Simulation summary

- silicon carbide (Imm2), +2.25% biaxial strain in the (010) plane: CHGNet 0.3.0 (machine-learned potential) volume 11.1 A^3/atom; vs expt.: unstrained SiC (27-layer polytype, R3m): volume = 10.34 Å³/atom (diffraction)
- MgCd3SeTe3 (Pmm2): MS-PBEl volume 33.4 A^3/atom